HfZnO3 in R3c by SevenNet-l3i5 (machine-learned potential) (remark: without LO-TO splitting) → highest Γ-point phonon frequency 727 cm^-1
lanthanum copper oxysulfide in P4/nmm, [110] axis strained uniaxially by -1.5% by HSEsol → calculated Eg^dir 2.800 eV; vs measured: unstrained LaCuOS (P4/nmm): band gap = 3.1 eV